## RhRbF6 in R-3m
DFT-PBEsol results
magnetic moment: 0.25 μB/atom

## AlSc2N3 in P-3m1
DFT-HSE06 results
calculated band gap: 1.41 eV

## CdRh2Pt in Cmmm
PET-MAD-S 1.6 (machine-learned potential) results
lowest optical phonon at the zone centre (negative if imaginary): 70.69 cm⁻¹

## MnFe2ZnN in P4/mmm
DFT-HSE06 results
bulk modulus: 139 GPa

## KNaLiVSe4 in I-4
DFT-PBEsol results
volume: 26.6 Å³/atom

## MgCdZn2S4 in Amm2
DD-RSH-CAM results
calculated smallest direct gap: 3.854 eV

## AlGa4P3Sb2 in R3m
DFT-PBEsol results
lowest optical phonon at the zone centre (negative if imaginary): 36.05 cm⁻¹

## Lu2Se3 in R-3c
DFT-PBEsol results
volume: 26.3 Å³/atom

## GeSi3O8 in Cmmm
DFT-PBEsol results
volume: 8.2 Å³/atom

## InBa5 in P4/mmm
DFT-r2SCAN results
density of states within about 0.4 eV of the Fermi level: 1.391 states/eV per atom
highest zone-centre vibration of the computed cell: 95.19 cm⁻¹

## CdBaB2O5 in C2
SevenNet-0 (machine-learned potential) results
formation energy: -2.37 eV/atom

## MgSe2 in Pnnm
DD-PBE0 results
calculated band gap: 1.92 eV

## InCo in Pm-3m
DFT-r2SCAN results
density of states within about 0.2 eV of the Fermi level: 0.607 states/eV per atom
mean Fermi velocity: 5.291 10⁵ m/s
spin polarisation near the Fermi level: -30.01 %
largest spin moment on one atom: 0.922 μB

## Al3InSb2As2 in Cm, +1.6% (010) biaxial strain
DFT-r2SCAN results
longest distance from Sb to its first shell of neighbours: 2.771 Å
strain normal to the (010) plane: -0.907 %

## PdAs2 in C2/c
DFT-PBEsol results
bulk modulus: 90 GPa

## Sn3Ge8C in P3m1
AM05 results
volume: 24.1 Å³/atom

## InIr2Hf in Fm-3m
DFT (LDA) results
density of states within about 0.2 eV of the Fermi level: 0.925 states/eV per atom
mean Fermi velocity: 3.223 10⁵ m/s

## GaCdPdBa in R3m, -1% [0001] uniaxial strain
PET-OMAD-S (machine-learned potential) results
remark: without LO-TO splitting
highest zone-center phonon: 174 cm-1

## Sr4PbS5 in I4/m
rev-vdW-DF2 results
calculated band gap: 2.47 eV

## CoB in P-6m2
DFT-PBEsol results
volume: 8.1 Å³/atom
experiment: CoB (Pnma): volume = 7.86 Å³/atom (diffraction)

## Sr2FeO2F2 in I4/mmm
DFT-PBEsol results
volume: 14.1 Å³/atom

## AuHgPd4Zr2 in Cmmm
DFT-HSE06 results
volume: 17.0 Å³/atom

## Pb2ZnBr5Cl in Cm
DFT-r2SCAN results
volume: 31.1 Å³/atom

## CdSnGeZnS4 in Pm
RPA@r²SCAN results
formation energy: -0.61 eV/atom

## MgCdZr2Zn2 in Imma
HSEsol results
calculated band gap: 0.00 eV

## brownmillerite In2Sr2O5 in Ima2, +0.8% [100] uniaxial strain
DFT-r2SCAN results
energy relative to the unstrained cell: 0.332 meV/atom
uniaxial stress, positive in tension: 0.847 GPa

## TaMo2TiSi4 in Pmm2
LAK results
density of states within about 0.2 eV of the Fermi level: 0.425 states/eV per atom

## TaZr3N4 in Pmm2
vdW-DF-C09 results
volume: 11.5 Å³/atom

## Hg2Zn3S5 in R3m
Stillinger-Weber (force field) results
shear modulus (Hill average): 27.79 GPa
Young's modulus (Hill average): 75.35 GPa
elastic constant C11: 131.2 GPa
elastic constant C12: 67.84 GPa
elastic constant C13: 64.28 GPa
elastic constant C33: 128.5 GPa

## WCaBa2O6 in C2/m, +2% strain along [001], no Poisson relaxation
DFT (LDA) results
energy relative to the unstrained cell: 3.715 meV/atom
uniaxial stress, positive in tension: 4.468 GPa

## Zn2Mg2BeTe5 in R3m, +1.2% [1-100] uniaxial strain
DFT-r2SCAN results
volume: 29.5 Å³/atom

## CrAlH6 in R-3
DFT-PBEsol results
formation energy: 0.13 eV/atom